crystal; space group; method; remark; result; observed
KV₅Se₈; Cm; r2SCAN+rVV10; the magnetic order is undecided; "highest magnetic moment on any atom 1.82 Bohr magnetons; spontaneous magnetization 0.08 T; FM stabilisation energy against the most favourable competing order -2 meV per magnetic atom"; -
UZrN₂; R3̄m; r2SCAN+rVV10; -; "highest magnetic moment on any atom 1.62 Bohr magnetons; spontaneous magnetization 0.46 T; magnitude of the spin polarisation of the Fermi-level density of states 10 %; FM stabilisation energy against the most favourable competing order 12 meV per magnetic atom"; -
NiSO4; Cmcm; r2SCAN+rVV10; -; "highest magnetic moment on any atom 1.68 Bohr magnetons; spontaneous magnetization 0.00 T; FM stabilisation energy against the most favourable competing order -17 meV per magnetic atom"; ordered moment 2.1 μB (orthorhombic, for Ni, 4.2 K)
Ag₂₄FeP₇Te₃₂; P1; r2SCAN+rVV10; the magnetic order is undecided; "highest magnetic moment on any atom 3.12 Bohr magnetons; spontaneous magnetization 0.02 T; magnitude of the spin polarisation of the Fermi-level density of states 62 %; FM stabilisation energy against the most favourable competing order 0.0 meV per magnetic atom"; -
Cr₃(PO₄)₂; P2₁/c; r2SCAN+U+rVV10; -; "highest magnetic moment on any atom 3.15 Bohr magnetons; spontaneous magnetization 0.00 T; FM stabilisation energy against the most favourable competing order -22 meV per magnetic atom"; -
Gd₃ONSe₂; C2/m; r2SCAN; the magnetic order is undecided; "highest magnetic moment on any atom 6.86 Bohr magnetons; spontaneous magnetization 0.00 T; FM stabilisation energy against the most favourable competing order -6 meV per magnetic atom"; -
Li₄CrO₄; Cmcm; r2SCAN+U; the magnetic order is undecided; "highest magnetic moment on any atom 1.54 Bohr magnetons; spontaneous magnetization 0.27 T; FM stabilisation energy against the most favourable competing order 0.0 meV per magnetic atom"; -
Ba₆Ga₂O; P2₁/c; r2SCAN; the magnetic order is undecided; "highest magnetic moment on any atom 0.05 Bohr magnetons; spontaneous magnetization 0.04 T; magnitude of the spin polarisation of the Fermi-level density of states 2 %"; -
YFe5B2; P4/mmm; r2SCAN; the magnetic order is undecided; "highest magnetic moment on any atom 2.57 Bohr magnetons; spontaneous magnetization 0.30 T; magnitude of the spin polarisation of the Fermi-level density of states 12 %; FM stabilisation energy against the most favourable competing order -3 meV per magnetic atom"; -
La₁₁V₄O₂₆; P1̄; r2SCAN; the magnetic order is undecided; "highest magnetic moment on any atom 0.36 Bohr magnetons; spontaneous magnetization 0.02 T; magnitude of the spin polarisation of the Fermi-level density of states 100 %; FM stabilisation energy against the most favourable competing order 0.0 meV per magnetic atom"; -
CeRh₆Ge₄; P6̄m2; r2SCAN; -; "highest magnetic moment on any atom 0.76 Bohr magnetons; spontaneous magnetization 0.00 T; magnitude of the spin polarisation of the Fermi-level density of states 0.00 %; FM stabilisation energy against the most favourable competing order -4 meV per magnetic atom"; -
Hf₇MoO₁₆; Fm3̄m; r2SCAN0; -; "highest magnetic moment on any atom 1.29 Bohr magnetons; spontaneous magnetization 0.00 T; FM stabilisation energy against the most favourable competing order -2 meV per magnetic atom"; -
Na2NiSiO4; Pc; r2SCAN+U; -; "highest magnetic moment on any atom 1.66 Bohr magnetons; spontaneous magnetization 0.00 T; FM stabilisation energy against the most favourable competing order -1 meV per magnetic atom"; -
NpAl₃; Pm3̄m; r2SCAN; -; "highest magnetic moment on any atom 3.54 Bohr magnetons; spontaneous magnetization 0.00 T; magnitude of the spin polarisation of the Fermi-level density of states 0.00 %; FM stabilisation energy against the most favourable competing order -125 meV per magnetic atom"; ordered moment 1.2 μB (AuCu3 type, for Np, neutron diffraction or Mössbauer)
ZrFeAl; Amm2; r2SCAN; the magnetic order is undecided; "highest magnetic moment on any atom 2.52 Bohr magnetons; spontaneous magnetization 0.12 T; magnitude of the spin polarisation of the Fermi-level density of states 21 %; FM stabilisation energy against the most favourable competing order -13 meV per magnetic atom"; -
CuTiF₆; P1̄; HSE06; the magnetic order is undecided; "highest magnetic moment on any atom 0.86 Bohr magnetons; spontaneous magnetization 0.00 T"; -
BiTi₈O₇; Cmmm; r2SCAN; the magnetic order is undecided; "highest magnetic moment on any atom 0.29 Bohr magnetons; spontaneous magnetization 0.05 T; magnitude of the spin polarisation of the Fermi-level density of states 26 %; FM stabilisation energy against the most favourable competing order 1 meV per magnetic atom"; -
ScMn6Ge6; P6/mmm; r2SCAN; -; "highest magnetic moment on any atom 2.43 Bohr magnetons; spontaneous magnetization 0.00 T; magnitude of the spin polarisation of the Fermi-level density of states 0.00 %; FM stabilisation energy against the most favourable competing order -15 meV per magnetic atom"; ordered moment 1.94 μB (for Mn, 300 K, neutron powder diffraction)
Y₁₆Zn₇PdS₃₂; P4̄3m; r2SCANh; the magnetic order is undecided; "highest magnetic moment on any atom 1.02 Bohr magnetons; spontaneous magnetization 0.02 T"; -
Mn3As; Cmcm; r2SCAN; -; "highest magnetic moment on any atom 3.93 Bohr magnetons; spontaneous magnetization 0.00 T; magnitude of the spin polarisation of the Fermi-level density of states 0.00 %"; -
La2ZnIrO6; P21/c; r2SCAN; the magnetic order is undecided; "highest magnetic moment on any atom 0.46 Bohr magnetons; spontaneous magnetization 0.09 T; FM stabilisation energy against the most favourable competing order 1 meV per magnetic atom"; ordered moment 0.87 μB (monoclinic double perovskite, for Ir, 1.8 K, neutron powder diffraction)
Sr₅Cr₅O₁₄; R3̄m; r2SCAN; -; "highest magnetic moment on any atom 2.25 Bohr magnetons; spontaneous magnetization 0.00 T; magnitude of the spin polarisation of the Fermi-level density of states 92 %; FM stabilisation energy against the most favourable competing order -81 meV per magnetic atom"; -
In₁₇WMo₃O₃₆; P1; r2SCAN; -; "highest magnetic moment on any atom 0.47 Bohr magnetons; spontaneous magnetization 0.00 T; FM stabilisation energy against the most favourable competing order -1 meV per magnetic atom"; -
V₅Te₈; C2/m; r2SCAN; -; "highest magnetic moment on any atom 2.01 Bohr magnetons; spontaneous magnetization 0.32 T; magnitude of the spin polarisation of the Fermi-level density of states 79 %; FM stabilisation energy against the most favourable competing order 16 meV per magnetic atom"; -
NbFeBe; Imma; r2SCAN; -; "highest magnetic moment on any atom 2.15 Bohr magnetons; spontaneous magnetization 0.00 T; magnitude of the spin polarisation of the Fermi-level density of states 0.00 %; FM stabilisation energy against the most favourable competing order -38 meV per magnetic atom"; -
CoIn₂; Fddd; r2SCAN+rVV10; the magnetic order is undecided; "highest magnetic moment on any atom 1.49 Bohr magnetons; spontaneous magnetization 0.00 T; magnitude of the spin polarisation of the Fermi-level density of states 0.00 %; FM stabilisation energy against the most favourable competing order -8 meV per magnetic atom"; -
CrGeSbO₆; P4₂nm; HSE06; -; "highest magnetic moment on any atom 2.44 Bohr magnetons; spontaneous magnetization 0.00 T; FM stabilisation energy against the most favourable competing order -2 meV per magnetic atom"; -
Y₂ThIr; Pnma; r2SCAN; the magnetic order is undecided; "highest magnetic moment on any atom 0.05 Bohr magnetons; spontaneous magnetization 0.05 T; magnitude of the spin polarisation of the Fermi-level density of states 11 %"; -
V₂Si; Pnma; r2SCAN; -; "highest magnetic moment on any atom 0.73 Bohr magnetons; spontaneous magnetization 0.00 T; magnitude of the spin polarisation of the Fermi-level density of states 0.00 %; FM stabilisation energy against the most favourable competing order -5 meV per magnetic atom"; -
CsFe4As2; R-3m; r2SCAN; the magnetic order is undecided; "highest magnetic moment on any atom 2.83 Bohr magnetons; spontaneous magnetization 0.93 T; magnitude of the spin polarisation of the Fermi-level density of states 4 %; FM stabilisation energy against the most favourable competing order 0.0 meV per magnetic atom"; -
UNi; I213; r2SCAN; -; "highest magnetic moment on any atom 0.82 Bohr magnetons; spontaneous magnetization 0.40 T; magnitude of the spin polarisation of the Fermi-level density of states 58 %; FM stabilisation energy against the most favourable competing order 11 meV per magnetic atom"; -
ZnMn₂O₄; I4₁/amd; HSE06; -; "highest magnetic moment on any atom 3.30 Bohr magnetons; spontaneous magnetization 0.00 T; FM stabilisation energy against the most favourable competing order -51 meV per magnetic atom"; -